Calculated properties

With r2SCAN, we obtain for Co6Pd2B (P4/mmm) a magnetization M of 1.28 Bohr magnetons per atom.

Calculations on orthorhombic RhVS$_4$ (Pca2$_1$) with r2SCAN+rVV10 yield an average volume per atom of 16.5 A^3/atom.

Calculations on rhombohedral Ag$_5$Fe$_3$F$_{14}$ (R$\bar{3}$m) with r2SCAN yield an energy lowering from the trial's own spin structure to the most stable one found, whether collinear or non-collinear of 10.1 meV per magnetic atom, a stabilisation energy of non-collinear magnetic order at fixed crystal structure of 11.5 meV per magnetic atom, an angle between moments on the nearest non-collinearly aligned neighbours of 120 °, an energy lowering from the most stable collinear to a non-collinear spin structure of 10.1 meV per magnetic atom, a noncoplanar energy gain ΔE vs. the lowest collinear or coplanar spin arrangement of 0.0 meV per magnetic atom and a ΔE = E(FM) − E(lowest order, noncollinear included) of 85 meV per magnetic atom.

With r2SCAN, we obtain for cubic Mg$_3$Rh$_2$H$_{12}$ (Pn$\bar{3}$) a magnetization M of 0.00 Bohr magnetons per atom.

With r2SCAN+U, we obtain for Lu2Cu2O5 (Pna21) a bulk modulus K of 139 GPa.

Calculations on trigonal Bi$_4$As$_2$S$_3$ (P$\bar{3}$m1) with r2SCAN+rVV10 yield a volumetric mass density of 7.57 g/cm3, an energy above the convex hull of competing phases of 60 meV per atom and a crystal binding energy relative to isolated atoms of 3.05 eV atom⁻¹.

Calculations on monoclinic Ga$_5$C$_4$ (P2$_1$/c) with r2SCAN yield an enthalpy of formation of 0.05 eV atom⁻¹.

With r2SCAN, we obtain for Co3WN5 (Cm) a largest atom-resolved magnetic moment of 2.05 μ_B, a magnetization of 0.00 T, an unsigned degree of spin polarisation at E$_F$ of 0.00 % and an energy of the lowest non-ferromagnetic order relative to the ferromagnetic state of -11 meV per magnetic atom.

With r2SCAN with spin-orbit coupling in second variation, we obtain for tetragonal Fe$_2$Pd$_2$Pt (I4/mmm) an orbital magnetic moment of the most magnetic atom (r2SCAN) of 0.058 μ_B.

Calculations on the (100) surface of MoMn4OsZn2C (Pmmm) with r2SCAN yield a surface formation energy of 1.96 J/m².

In the lab, AgVO3 (orthorhombic) shows a density of 5200 kg/m³, or 5.2 g/cm³. With r2SCAN+U+rVV10, we obtain for β-AgVO$_3$ (Cm) (spin-paired calculation) a volumetric mass density of 5.62 g/cm3.

With r2SCAN, we obtain for MnBe6Al2 (Imm2) an enthalpy of formation of -0.14 eV atom⁻¹.

Calculations on a (1 0 3)-oriented surface of tetragonal HfTaOs$_4$Al$_2$ (P4/mmm) with r2SCAN yield a surface formation energy of 3.17 J/m².

Calculations on PtGaTe3 (R-3) (no spin) with r2SCAN+rVV10 yield a volumetric mass density of 7.91 g/cm3, a crystal binding energy relative to isolated atoms of 3.66 eV atom⁻¹ and a Fermi-level density of states of 0.029 per eV per atom.

Calculations on orthorhombic NiFeCrO$_4$ (Imma) with r2SCAN yield an average volume per atom of 10.1 A^3/atom.

In experiments on SrI2 (Pbca), the volume is 41.45 Å³/atom (diffraction). With r2SCAN+rVV10, we obtain for orthorhombic SrI$_2$ (Pbca) an average volume per atom of 41.2 A^3/atom.

Calculations on a (30$\bar{3}$1)-oriented surface of hexagonal Co$_3$Ni$_4$Pt (P$\bar{6}$m2) with r2SCAN yield a surface formation energy of 2.26 J/m².

With r2SCAN with spin-orbit coupling in second variation, we obtain for tetragonal Fe$_4$N (P$\bar{4}$m2) an orbital magnetic moment of the most magnetic atom (r2SCAN) of 0.046 μ_B.

Calculations on tetragonal Mn$_3$Ir (I4/mmm) with r2SCAN yield a rigidity modulus of 82 GPa and a Young's modulus (Y) of 205 GPa.

Calculations on tetragonal La$_2$VO$_5$ (I4$_1$/amd) with r2SCAN+U yield an enthalpy of formation of -3.17 eV atom⁻¹.

With r2SCAN, we obtain for orthorhombic LuMgCo$_2$ (Pmma) a calculated energy gap of 0.00 eV.

With r2SCAN, we obtain for the (10-12) surface of Fe4GeO8 (P63mc) (remark: may be polar) a surface formation energy of 1.02 J/m².

With r2SCAN+rVV10, we obtain for GaNbSbO5 (Pbam) a volumetric mass density of 6.12 g/cm3, an energy above the convex hull of competing phases of 200 meV per atom and a crystal binding energy relative to isolated atoms of 5.43 eV atom⁻¹.

With r2SCAN, we obtain for monoclinic ZnGaAlO$_4$ (C2/m) an average volume per atom of 9.9 A^3/atom.